First-principles data

CaZn$_2$P$_2$ (space group P-3m1) / r2SCAN+rVV10 / volume per atom: 19 A^3/atom [observed: volume 19.31 Å³/atom (diffraction)]
Be$_2$Sn$_2$AsP$_3$ (space group C2), Li at an interstitial site / a hydrogen-like model (on r2SCAN's band mass) (remark: a hydrogen-like estimate) / donor ionization energy: 0.03 eV / distance of the deepest charge transition level from the closer band edge: 0.03 eV